Simulation summary

1. C in I4/mmm: HSE06+D3(BJ) volume 7.0 Å³ per atom; vs experiment: C (Fd-3m): volume = 5.67 Å³/atom (323 K, diffraction)
2. Sb₃S₃O₂ in I4/mmm, -3% isotropic strain within the (001) plane: rev-vdW-DF2 energy relative to the unstrained cell 23.92 meV/atom, mean in-plane stress, positive in tension -6.738 GPa
3. KInSe2 in R-3m: SevenNet-l3i5 (machine-learned potential) (remark: without LO-TO splitting) highest zone-center phonon 157 cm⁻¹
4. Sc₄SeS₂ in R3̄m: rVV10 bulk modulus 81 GPa
5. tin(IV) sulfide (SnS₂), two-dimensional crystal, +1% in-plane biaxial strain: HSE06@PBE ionization energy 7.44 eV
6. Ge₂H₄O₂SSe in Pc: HSE06+D3 shortest distance from H to its first shell of neighbours 1.510 Å, longest distance from H to its first shell of neighbours 1.520 Å
7. Ga₈Mn₃Hf in P3m1, 1.5 GPa: PBEsol magnetic moment 0.78 μB per atom
8. RuRbS₂ in C2/c, 6 GPa: PBEsol (remark: doubtful: the average over energy may be far from the value at the Fermi level itself, and can even change the other way) density of states within about 0.2 eV of the Fermi level 0.519 states/eV per atom
9. Mn5FePt2Ni8 in P-1, -3% biaxial strain in the (001) plane: LDA (remark: doubtful) density of states within about 0.4 eV of the Fermi level 1.290 states/eV per atom, spin polarisation near the Fermi level 13.14 %, largest spin moment on one atom 2.489 μB
10. nickel dioxide (NiO₂) in Fm3̄m: HSE06 (remark: doubtful: it includes the strain energy of another functional's geometry) energy relative to the P-3m1 structure 982.4 meV/atom
11. Sn₂Cd₂SiO₈ in C2/m: r²SCAN+rVV10 (remark: doubtful: it includes the strain energy of another functional's geometry) formation energy -1.80 eV per atom
12. InTi₂N MAX phase: PBEsol+DMFT largest lasting moment of a d shell in the paramagnet 0.120 μB, largest instantaneous moment of a d shell 1.562 μB, mass enhancement of the quasiparticles 1.210
13. AlGaPAs in Pmm2, 6 GPa: EV93 mean electronic relative permittivity 8.826, long-wavelength refractive index (mean over directions) 2.971
14. Mg₄SiGeO₈ in F4̄3m, +1.5% isotropic strain within the (001) plane: r2SCAN energy relative to the unstrained cell 4.340 meV/atom, mean in-plane stress, positive in tension 4.939 GPa
15. wurtzite zinc(II) sulfide in P6₃mc, strained +1.2% in shear between [11̄00] and [112̄0]: r2SCAN electron effective mass 0.20 electron masses; vs experiment: unstrained ZnS (P63mc): electron mass = 0.28 m_e (experimental value quoted from Madelung's 1992 compilation)
16. Al₄N₂PAs in R3m, +3.6% isotropic strain within the (112̄0) plane: r2SCAN strain normal to the (11-20) plane -2.239 %